PBEsol+D3 gives In2SeS [No. 186] an atomic volume of 26.9 Å^3/atom.

EAM (force field) gives AgPdPtCo [No. 47] an atomic volume of 14.2 Å^3/atom.

r2SCAN gives PtPdSi2 [Pmn21] (+2% biaxial strain in the (010) plane) an atomic volume of 15.3 Å^3/atom.

r2SCAN+rVV10 predicts that VBiC2 [No. 160] has an atomic volume of 17.2 Å^3/atom.

MACE-MPA-0 (machine-learned potential) predicts that alpha-KHF2 [I4/mcm] (+0.75% uniaxial strain along [100]) has an atomic volume of 14.5 Å^3/atom. As measured, unstrained KHF2 (I4/mcm) has a volume of 13.68 Å³/atom (diffraction).

LDA gives AlB5N6 [P-6m2] (at 2 GPa) an atomic volume of 9.1 Å^3/atom.

PBE gives NiFe2 [No. 139] (at 1.5 GPa) an atomic volume of 11.4 Å^3/atom.

PET-OMAD-S (machine-learned potential) gives Cd2SeTe [P3m1] (-2% uniaxial strain along [1-100]) an atomic volume of 31.0 Å^3/atom.

r2SCAN gives Ge7SSe3Te3 [Cm] an atomic volume of 25.1 Å^3/atom.

PBEsol predicts that Ru5Ir [P-6m2] has an atomic volume of 13.4 Å^3/atom.

PBE predicts that Sn4CrLu [No. 65] has an atomic volume of 24.5 Å^3/atom.

PBEsol predicts that TiO2 [No. 137] (at 8 GPa) has an atomic volume of 9.2 Å^3/atom. In the lab, TiO2 (P42/mnm) at ambient pressure shows a volume of 10.39 Å³/atom (diffraction).

MACE-MPA-0 (machine-learned potential) gives AlGa2As3 [No. 8] an atomic volume of 23.7 Å^3/atom.

PBEsol predicts that Nb [Im-3m] has an atomic volume of 17.5 Å^3/atom. In the lab, it shows a volume of 18.56 Å³/atom (diffraction).

SevenNet-l3i5+D3(BJ) (machine-learned potential) gives MgBaOTe [No. 160] an atomic volume of 23.8 Å^3/atom.

SevenNet-l3i5 (machine-learned potential) gives Tc4MgO8 [No. 166] an atomic volume of 11.7 Å^3/atom.